First-principles data

According to r2SCAN-L, TaRhCoPt in Pmmm, no. 47 (-0.5% uniaxial strain parallel to [001]) has a N(E) within ~0.2 eV of E_F of 0.330 states/eV per atom, an average Fermi velocity of 3.968 10⁵ m/s, a spin polarization P close to the Fermi level of -64.45 % and a largest atomic spin magnetic moment of 0.901 μB.

According to BEEF-vdW, Li7Pt2 in P-31m, no. 162 has a N(E) within ~0.2 eV of E_F of 0.437 states/eV per atom.

At the mBEEF level, Heusler FeCo2Ga ((001) biaxial strain, ε = -1.6%) shows a N(E) within ~0.2 eV of E_F of 0.299 states/eV per atom, an average Fermi velocity of 5.736 10⁵ m/s, a spin polarization P close to the Fermi level of 31.09 %, a largest atomic spin magnetic moment of 2.855 μB, an elastic strain energy of 5.448 meV atom⁻¹ and a mean biaxial stress (tension positive) of -4.309 GPa.

According to v2-sregTM, Pt3Se in Cmcm, no. 63 has a N(E) within ~0.2 eV of E_F of 0.695 states/eV per atom.

According to MS-B86bl, YAu2GaAl in P4/nmm, no. 129 has a N(E) within ~0.2 eV of E_F of 0.455 states/eV per atom.

At the DFT (LDA) level, ordered NiZr0.5Ti0.5 in C2/m, no. 12 (external pressure of 2.5 GPa) shows a N(E) within ~0.2 eV of E_F of 0.658 states/eV per atom.

According to MS1, Li3NiH6 in C2/m has a N(E) within ~0.2 eV of E_F of 0.178 states/eV per atom.

According to SG4, HfPtAu7 in Imm2 has a N(E) within ~0.2 eV of E_F of 0.492 states/eV per atom.

At the DFT (PBEsol) level, LaPt2Al2 in P4/nmm shows a N(E) within ~0.2 eV of E_F of 0.774 states/eV per atom.

At the DFT (PBEsol) level, Ta2Ni3 in P4/nmm, no. 129 ((001) biaxial strain, ε = -1%) shows a N(E) within ~0.2 eV of E_F of 0.500 states/eV per atom, an elastic strain energy of 3.184 meV atom⁻¹ and a mean biaxial stress (tension positive) of -3.798 GPa.

According to PBEsol+U+SOC, GdRu2Si2 in I4/mmm, no. 139 has a N(E) within ~0.2 eV of E_F of 0.510 states/eV per atom, a largest atomic spin magnetic moment of 6.877 μB and a largest magnitude of the atomic orbital moment μ_L of 0.002 μB. In the lab, it shows an ordered moment of 6.98 μB (tetragonal ThCr2Si2-type, for Gd, 5 K, neutron powder diffraction).

At the MS-B86bl level, Fe4Ni2InGa in P-4m2, no. 115 shows a N(E) within ~0.2 eV of E_F of 0.515 states/eV per atom, a spin polarization P close to the Fermi level of -12.94 % and a largest atomic spin magnetic moment of 2.812 μB.

At the DFT (r2SCAN) level, L10 FePt in P4/mmm, no. 123 shows a N(E) within ~0.2 eV of E_F of 0.569 states/eV per atom, an average Fermi velocity of 5.746 10⁵ m/s, a spin polarization P close to the Fermi level of -55.17 % and a largest atomic spin magnetic moment of 3.351 μB. Measurements on it find an ordered moment of 2.8 μB (for Fe, by neutron diffraction, on a bulk sample).

According to hybrid DFT (HSE06), ordered Ta0.5Nb0.5 in Pmm2, no. 25 has a N(E) within ~0.2 eV of E_F of 1.133 states/eV per atom.

According to DFT (LDA), Mo4Al in I4/m, no. 87 has a N(E) within ~0.2 eV of E_F of 0.575 states/eV per atom.

According to DFT (r2SCAN), Hf4AgIn3 in I4/mmm (+3% biaxial strain in the (100) plane) has a N(E) within ~0.2 eV of E_F of 0.720 states/eV per atom, an elastic strain energy of 16.07 meV atom⁻¹ and a mean biaxial stress (tension positive) of 3.827 GPa.

At the DFT (r2SCAN) level, MnIr3Al2 in P-3m1, no. 164 (external pressure of 20 GPa) shows a N(E) within ~0.2 eV of E_F of 0.319 states/eV per atom, a spin polarization P close to the Fermi level of 71.69 % and a largest atomic spin magnetic moment of 3.533 μB.

According to DFT (r2SCAN), Gd2SbO2 in I4/mmm has a N(E) within ~0.2 eV of E_F of 0.134 states/eV per atom, a spin polarization P close to the Fermi level of -2.24 % and a largest atomic spin magnetic moment of 6.754 μB.

At the DFT (LDA) level, HfTi2S2Se4 in P3m1 shows a N(E) within ~0.2 eV of E_F of 0.213 states/eV per atom.

At the optB88-vdW level, In5N2Sb3 in Imm2 (at 2 GPa) shows a N(E) within ~0.2 eV of E_F of 0.257 states/eV per atom.

At the HSE12s level, ordered MgIn0.75Ga0.25 in P4/mmm, no. 123 shows a N(E) within ~0.2 eV of E_F of 0.345 states/eV per atom.

According to DFT (r2SCAN), Cu3AgIn5 in I-4m2, no. 119 has a N(E) within ~0.2 eV of E_F of 0.306 states/eV per atom.

According to r2SCAN+SOC, Sb2AsTe in R-3m (remark: doubtful) has a N(E) within ~0.2 eV of E_F of 0.621 states/eV per atom and an average Fermi velocity of 9.524 10⁵ m/s.

According to hybrid DFT (HSE06), Hf4MoC2N3 in I4mm has a N(E) within ~0.2 eV of E_F of 0.292 states/eV per atom.